First-principles data

formula  space group  method  remark  result  experimental value
1T-vanadium(IV) selenide  -  r²SCAN+D3  -  energy of formation -0.83 eV/atom  -
ScRh3  Pm-3m  PBE  -  net moment 0.00 μB/atom  -
9R-barium ruthenium trioxide  -  vdW-DF-cx  without LO-TO splitting  top optical phonon 670 cm-1  highest zone-centre phonon 625 cm⁻¹ (9-layer polytype, single crystal, 300 K, Raman scattering)
α-ThSi2-type lanthanum disilicide  -  optB88-vdW  -  lattice constant a 4.365 Å; lattice constant c 13.839 Å  a = 4.27, c = 13.74 Å (ThSi2 type)